AgNO2 in Imm2, C substituting for N, 1 in 8 by r2SCAN => net magnetic moment of the simulation cell (spin only) 1 μB, maximum atom-resolved spin moment 0.092 μB
LaFeSi in P4/nmm by r2SCAN => lattice parameter along the a axis 4.081 Å, cell parameter along the c axis 7.239 Å; vs experiment: a = 4.11, c = 7.16 Å (tetragonal layered 111-type, powder X-ray diffraction)
KNaH₂S₂ in Pm by PBE => lattice parameter along the a axis 4.227 Å, lattice parameter b 4.947 Å, cell parameter along the c axis 6.327 Å
alpha-SnO, 2D form, number of layers: 5 by LDA => ionisation energy 4.49 eV; vs experiment: SnO (P4/nmm): ionisation energy = 4.65 eV (film, p-type, measured in air, photoelectron spectroscopy in air)